Computed values

We ran LDA on W3TaO8 (Pmmm) and found that its density of states within about 0.4 eV of the Fermi level is 0.391 states/eV per atom.

We ran PBE+U on InV2Sr5O10 (I4/mmm) and found that its energy of formation is -2.80 eV/atom.

When Ga2PSb (P-4m2) is calculated with PBE+D3(BJ), the shear modulus (Hill average) is 39.51 GPa, the Young's modulus (Hill average) is 97.82 GPa, the elastic constant C11 is 122.7 GPa, the elastic constant C12 is 20.47 GPa, the elastic constant C13 is 43.31 GPa and the elastic constant C33 is 100.3 GPa.

We ran PBEsol on Mn3PtTe4 (C2/m) (spins alternating (010) planes) and found that its density is 8.781 g/cm³ and its mean distance to the nearest neighbour is 2.741 Å.

When ordered In0.75Ga0.25Se (I-42m) (lattice fixed to that of In3GaTe4) is calculated with r2SCAN, the theoretical smallest direct gap is 0.678 eV.

When alpha-Ga2O3 (R-3c) is calculated with LDA, the volume is 9.6 Å³/atom. Experimentally, Ga2O3 (C2/m) has a volume of 10.44 Å³/atom (273 K, diffraction).

When OsSb2 (Pnnm) (ε = +2% along [100], all other strain components zero) is calculated with r2SCAN, the hole mass (harmonic mean over directions) is 0.443 m_e, the energy relative to the unstrained cell is 7.220 meV/atom and the uniaxial stress, positive in tension is 5.265 GPa.

When NbVO4 (P-421m) is calculated with PBE, the volume is 11.1 Å³/atom.

We ran SevenNet-0 (machine-learned potential) on Co9FeMn2 (P4/mmm) and found that its bulk modulus is 133 GPa.

We ran r2SCAN on AlFe2Mo (Fm-3m) (remark: not the ground state; doubtful: the cell isn't fully relaxed) and found that its volume is 12.3 Å³/atom.

We ran PBEsol on Hf2Mo3N5 (R-3m) and found that its volume is 10.5 Å³/atom.

When hexagonal NbB2 is calculated with r2SCAN+rVV10, the elastic constant C13 is 196.9 GPa, the elastic constant C33 is 444.0 GPa, the elastic constant C44 is 214.9 GPa, the Poisson's ratio (Hill average) is 0.222, the longitudinal speed of sound in a polycrystal is 9.162 km/s and the transverse speed of sound in a polycrystal is 5.475 km/s.

We ran LDA on ordered GaP0.25As0.75 (Amm2) and found that its volume is 21.9 Å³/atom.

When NbScBa2O6 (P4/mmm) is calculated with r2SCAN, the density is 6.002 g/cm³, the mean distance to the nearest neighbour is 2.173 Å, the lattice constant a is 4.116 Å, the lattice constant c is 8.305 Å and the mean distance from the Ba site to its 4 nearest neighbours is 2.812 Å.

We ran SevenNet-l3i5 (machine-learned potential) on ZnCdCa2Se4 (P4/mmm) and found that its elastic constant C44 is 22.47 GPa, its Poisson's ratio (Hill average) is 0.290, its longitudinal speed of sound in a polycrystal is 4.293 km/s, its transverse speed of sound in a polycrystal is 2.334 km/s and its elastic Debye temperature is 267.1 K.

When CdPb5Te6 (C2/m) is calculated with PBE, the hole mass (harmonic mean over directions) is 0.179 m_e.